According to HSE06 hybrid DFT, a sheet of SnS2 (2L, θ = 180°, S aligned over a deeper S atom) has a calculated energy band gap of 2.26 eV.
At the WC level, hcp Co (P63/mmc) shows a calculated energy band gap of 0.00 eV. Experimentally, it has a band gap of 0 eV (a metal, no gap).
According to DFT (PBEsol), Mg2CdZnS4 (C2/m) has a calculated energy band gap of 1.23 eV.
According to DFT (PBEsol), tetragonal TiHfO4 (I-4m2) (superlattice with 1/1 periodicity) has a calculated energy band gap of 2.20 eV. When TiHfO4 (orthorhombic, Pbcn) is measured, the optical gap is 3.42 eV (film, as deposited, indirect allowed transition, XPS Hf:Ti 0.48:0.52, optical absorption).
At the DFT (PBEsol) level, trigonal AlCuNi (P3m1) shows a calculated energy band gap of 0.00 eV.
According to optB88-vdW, rhombohedral La2CF (R-3m) has a calculated energy band gap of 0.00 eV.
At the rSCAN level, monoclinic MoWP2SbAs (Pm) (superlattice with 2/2 periodicity) shows a calculated energy band gap of 0.00 eV.
At the DFT (PBEsol) level, a sheet of C (two layers, parallel, C over a hollow) shows a calculated energy band gap of 0.00 eV.